First-principles data

compound & symmetry & functional & remark & cell volume per atom [Å3/atom] & expt. \\
\hline
cuprite Cu2O & - & DFT (PBEsol) & - & 12.8 & volume = 12.96 Å³/atom (diffraction) \\
La2GeI2 & C2/m & PBE+D3(BJ) & - & 36.5 & La2GeI2 (P-3m1): volume = 37.29 Å³/atom (diffraction) \\
Au & Im-3m & DFT (PBEsol) & - & 17.3 & Au (Fm-3m): volume = 16.88 Å³/atom (293 K, diffraction) \\
AgAu & P4/mmm & DFT (PBEsol) & - & 16.8 & - \\
Fe & Fm-3m & DFT (PBEsol) & doubtful & 9.9 & volume = 11.58 Å³/atom (diffraction) \\
GeSiO4 & C2221 & MACE-MPA-0 (machine-learned potential) & - & 15.7 & - \\
EuGe2-type CaSi2 & P-3m1 & DFT (PBEsol) & - & 20.9 & volume = 22.25 Å³/atom (diffraction) \\
hexagonal Na3Sb & P63/mmc & MACE-MPA-0+D3(BJ) (machine-learned potential) & - & 27.5 & volume = 29.48 Å³/atom (diffraction) \\
Hf5ZrN6 & C2/m & PET-OMAD-S (machine-learned potential) & - & 11.4 & - \\
ordered Si0.125Ge0.875 & P-43m & DFT (PBE) & - & 23.3 & - \\
defect chalcopyrite CdGa2Se4 & I-4 & SevenNet-l3i5 (machine-learned potential) & - & 27.2 & volume = 25.28 Å³/atom (diffraction) \\
BiInS3 & P21/m & DFT (PBEsol) & - & 24.8 & - \\
V2TaNbO8 & Pmm2 & DFT (PBEsol) & - & 17.7 & - \\
wolframite-type ScTaO4 & - & DFT (PBEsol) & - & 11.6 & - \\
ZnAl2O4 spinel & Fd-3m & DFT (PBE) & - & 9.8 & volume = 9.46 Å³/atom (diffraction) \\
Al5PAs3Sb & Imm2 & DFT (PBE) & - & 24.2 & - \\
zinc-blende CdS & F-43m & PET-OMat-S+D3(BJ) (machine-learned potential) & - & 25.2 & volume = 24.81 Å³/atom (diffraction) \\
Rh2O3(II)-type In2O3 & - & MACE-MPA-0 (machine-learned potential) & - & 12.8 & In2O3 (R-3c): volume = 12.61 Å³/atom (diffraction) \\
VFeB2 & Amm2 & SevenNet-0 (machine-learned potential) & doubtful: it relaxed to a cell whose proportions differ from the given one's by over 8% & 8.6 & - \\
Ca4Cl5F3 & P-43m & PET-MAD-S 1.6 (machine-learned potential) & - & 21.1 & - \\
Ga2TeSe & R3m & PBE+D3(BJ) & - & 27.2 & - \\
La2Si3N4O3 & P-421m & MACE-MPA-0 (machine-learned potential) & - & 13.1 & - \\
Cd2Hg3ZnTe6 & Cm & SevenNet-l3i5 (machine-learned potential) & - & 35.5 & - \\
γ-Si3N4 & - & revPBE & - & 8.6 & Si3N4 (P63/m): volume = 10.39 Å³/atom (200 K, diffraction) \\
InGaAl4P6 & Cm & PET-OMAD-S (machine-learned potential) & - & 21.1 & - \\
FeCoNi & Imm2 & DFT-LDA & - & 10.2 & - \\
MoSeTe & Pmn21 & PBE+D3(BJ) & - & 21.9 & - \\
AlIn2GaTe2Se2 & C2 & MACE-MPA-0 (machine-learned potential) & - & 31.3 & - \\
ordered Mg0.5Zn0.5Te & Cm & DFT (PBEsol) & - & 30.6 & - \\
wurtzite GaP & - & SevenNet-l3i5 (machine-learned potential) & - & 20.9 & GaP (F-43m): volume = 20.24 Å³/atom (diffraction) \\
Mg5CdO6 & C2/m & DFT (PBE) & - & 10.3 & - \\
ordered Sn0.5Si0.5S2 & I-4 & PET-OMAD-S (machine-learned potential) & - & 24.8 & - \\